Simulation summary

According to DD-r²SCANH, ZnAl2HfN4 [I-42m] has a calculated minimum direct band gap of 4.951 eV. According to M06-SX, Cd2ScPd3 [P4/mmm] (on the lattice of Mg2ScPd3) has a calculated band gap of 0.00 eV. At the PBEsol level, Al2Ir [I41/amd] shows a formation energy of -0.56 eV per atom. According to r2SCAN, MgRh6Pt [C2/m] has an electronic DOS in a window of about ±0.2 eV centered on the Fermi energy of 1.118 states/eV per atom. At the PBEsol level, SiSn [P63mc] (+3% biaxial strain in the (0001) plane) shows an average volume per atom of 28.2 Å3/atom. At the r2SCAN level, TiAg2Al5 [I4/mmm] (on the lattice of TiCo2Al5) shows a mean nearest-neighbour (NN) spacing of 2.621 Å and a ⟨d⟩ from the Ag site to its 12 NNs of 2.672 Å. According to HSE06, MgZnSe2 [R3m] has a calculated band gap of 2.75 eV. At the PBEsol level, Sr3Ru2Se7 [I4/mmm] shows an average volume per atom of 23.6 Å3/atom. At the WC level, B2 MnPd (-1% biaxial strain in the (111) plane) (remark: not the ground state) shows an average volume per atom of 14.4 Å3/atom. Experimentally, unstrained MnPd (Pm-3m) has a volume of 15.63 Å³/atom (diffraction). According to SevenNet-0 (machine-learned potential), PbZrP2O8 [C2/m] has an average volume per atom of 14.8 Å3/atom. At the PBEsol level, V2CrRh9 [P4/mmm] shows a net magnetization of 0.10 Bohr magnetons per atom. At the r2SCAN level, Al6W5Ru [Immm] shows a calculated band gap of 0.00 eV. According to r2SCAN, NiZnAs [F-43m] has an elastic stiffness coefficient c44 of 32.87 GPa, a Hill-averaged Poisson ratio of 0.381, a longitudinal wave velocity of the polycrystalline aggregate of 4.562 km/s, a speed of sound (shear waves, polycrystal) of 2.002 km/s and a Debye characteristic temperature from elastic data of 274.1 K. According to vdW-DF3-opt2, BiTe [Fm-3m] has an average volume per atom of 33.5 Å3/atom. Measurements on it find a volume of 33.85 Å³/atom (diffraction). At the PET-OMAD-S (machine-learned potential) level, Au4B4TeSSe6 [P1] shows an average volume per atom of 18.4 Å3/atom. According to PET-OMat-S (machine-learned potential), GeSn4S2Te3 [I4/mmm] has an average volume per atom of 28.7 Å3/atom.